LaPt5 (P6/mmm): calculated and measured properties

Lattice constant a
- calculated, r2SCAN: 5.421 Å
- calculated, PBEsol: 5.377 Å
- calculated, PBE: 5.447 Å
- experiment: 5.39 Å (quoted from Pearson's handbooks)

Volume
- calculated, LDA: 18.01 Å³/atom
- calculated, PBE: 19.01 Å³/atom
- calculated, PBEsol: 18.27 Å³/atom
- calculated, CHGNet 0.3.0 (machine-learned potential): 19.16 Å³/atom
- calculated, r²SCAN-L: 19.05 Å³/atom
- calculated, PET-OMat-S (machine-learned potential): 18.97 Å³/atom
- calculated, r2SCAN: 18.68 Å³/atom
- calculated, SevenNet-l3i5 (machine-learned potential): 19.11 Å³/atom
- calculated, LAK: 19.49 Å³/atom
- calculated, revPBE: 19.29 Å³/atom
- calculated, MACE-MPA-0 (machine-learned potential): 19.09 Å³/atom
- calculated, rSCAN: 18.7 Å³/atom
- calculated, PW91: 19.04 Å³/atom
- calculated, PET-OMAD-S (machine-learned potential): 18.44 Å³/atom
- experiment: 18.42 Å³/atom (diffraction)

Band gap
- calculated, r2SCAN: 0.00 eV
- calculated, RPBE: 0.00 eV
- calculated, PBEsol: 0.00 eV
- calculated, WC: 0.00 eV
- calculated, LDA: 0.00 eV
- calculated, rSCAN: 0.00 eV
- calculated, rev-vdW-DF2: 0.00 eV
- calculated, WC+SOC: 0.00 eV
- calculated, HSE06: 0.00 eV
- calculated, SCAN: 0.00 eV
- calculated, PBEsol+SOC: 0.00 eV
- calculated, LAK: 0.00 eV
- calculated, PBE: 0.00 eV
- calculated, LDA (VWN): 0.00 eV
- experiment: 0 eV (CaCu5 type, a metal, no gap)